compound & symmetry & case & method & result & experiment \\
\hline
AgAlO2 & I-42d, No. 122 & - & DFT (PBEsol) & volume 13 A^3/atom & AgAlO2 (P63/mmc): volume 11.09 Å³/atom (diffraction) \\
MnTe2 & P-3m1, No. 164 & 2D form, 2 layers & rVV10 & average nearest-neighbour interatomic distance 2.710 Å; thickness d from the bottommost to the topmost atom 9.521 Å; mean interlayer spacing ⟨d⟩ 6.357 Å & - \\